First-principles data

LaNiAl4Ge2 in R-3m, #166, (0001)-plane biaxial strain: +1% by r²SCAN+rVV10 → volume 19.6 Å³ per atom
Zr6Ta3Ir2Rh in Cmmm, +2.25% biaxial strain in the (100) plane by SG4 → volume 18.9 Å³ per atom
Ca3STe2 in P-3m1 by PET-OMat-S (machine-learned potential) → volume 29.4 Å³ per atom
Y2SeS2 in C2/c by vdW-DF3-opt1 → volume 26.3 Å³ per atom
Mg2CdZnO4 in P-4m2, #115 by SCAN → volume 12.8 Å³ per atom
B2AsN in P-4m2, #115, under 2 GPa pressure by PET-OMat-S (machine-learned potential) → volume 9.6 Å³ per atom
Ta2NbTiS8 in Pmm2 by r²SCAN+rVV10 → volume 19.8 Å³ per atom
Au4H4SeS3 in Cm, #8, (100)-plane biaxial strain: -2.4% by r²SCAN+D3(BJ) → volume 18.5 Å³ per atom
CuIn3Sb2S2 in P-4m2 by r²SCAN+SOC → volume 27.7 Å³ per atom
In2AlSb3 in P3m1 by r2SCAN → volume 33.2 Å³ per atom
KTlS2 in P-6m2 by PBEsol+D3(BJ) → volume 26.9 Å³ per atom
La2Cu3Ge in Pmm2 by OFR2 → volume 21.0 Å³ per atom
SrCaCu4Si4 in Cmmm, #65 by PET-OMAD-S (machine-learned potential) → volume 16.3 Å³ per atom
In2Al3P4Sb in R3m, +1% biaxial strain in the (11-20) plane by r2SCAN → volume 24.6 Å³ per atom
3R-MoS2 in R3m, at 1 GPa by optPBE-vdW → volume 18.3 Å³ per atom; vs expt.: MoS2 (R3m) at ambient pressure: volume 17.61 Å³/atom (diffraction)
SrBi2O6 in P-31m by HSE06 → volume 16.0 Å³ per atom; vs expt.: volume 15.77 Å³/atom (diffraction)